1. SrPb2N2 (P-3m1): HSEsol volume per atom 20.0 Å^3/atom
2. As1 Cr1 S4 (C2/m), C2/m starting geometry (form 2): PBEsol+DMFT largest paramagnetic-state d-shell local moment at long times 2.844 μ_B, largest instantaneous d-shell magnetic moment 3.135 μ_B
3. α-PbO2-type titania: PBEsol+U theoretical E$_g$^dir 2.994 eV [experiment: TiO2 (anatase, I41/amd): smallest direct gap = 3.98 eV (experiment quoted from earlier work)]
4. Ga3 Ir1 Nb2 (R$\bar{3}$m): DFT (LDA) N(E) within ~0.2 eV of E$_F$ 0.577 states/eV per atom
5. Si3 Sn5 (P$\bar{4}$m2), shear strain of +3.38% between the [110] and [001] directions: DFT (r2SCAN) N(E) within ~0.2 eV of E$_F$ 0.081 states/eV per atom, strain energy per atom 4.077 meV per atom, tangential stress 1.330 GPa
6. Mo1 Nb2 V1 (P4/mmm): DFT-PBEsol (remark: without LO-TO splitting) ω$_{max}$(Γ) 267 cm⁻¹
7. Hf1 Mn2 Ni9 (P4/mmm): hybrid DFT (HSE06) N(E) within ~0.4 eV of E$_F$ 0.253 states/eV per atom, spin polarisation of the electronic states near the Fermi level -26.82 %, highest spin magnetic moment among all atomic sites 3.972 μ_B
8. Ag5 Au2 (I4/mmm), biaxially strained by -2% in the (100) plane: EAM (force field) strain energy per atom 6.896 meV per atom, average in-plane normal stress (+ tensile, − compressive) -3.275 GPa
9. B2 Ir3 U1 (P6/mmm), +1% [0001] uniaxial strain: PET-OMat-S (machine-learned potential) wavenumber of the lowest-lying optical phonon at the Brillouin zone centre (negative if imaginary) 59.40 cm⁻¹
10. Au1 La1 O2 (Pnnm), biaxially strained by +0.5% in the (010) plane: DFT (r2SCAN) effective mass of electrons 0.43 m_e
11. TiVO4 (I-4m2), +1.5% biaxial strain in the (001) plane, other dimensions held: DFT (r2SCAN) theoretical electronic band gap 0.00 eV
12. Ce2 Ge1 Pd1 (P2$_1$/m): MACE-MPA-0 (machine-learned potential) Voigt–Reuss–Hill shear modulus 18.46 GPa, Young's modulus (Voigt–Reuss–Hill average) 50.37 GPa, Poisson's ratio (Voigt–Reuss–Hill average) 0.365, aggregate compressional wave velocity V$_P$ 3.330 km/s, shear sound speed (polycrystalline) 1.537 km/s, Debye temperature Θ$_D$ from the average sound velocity 177.7 K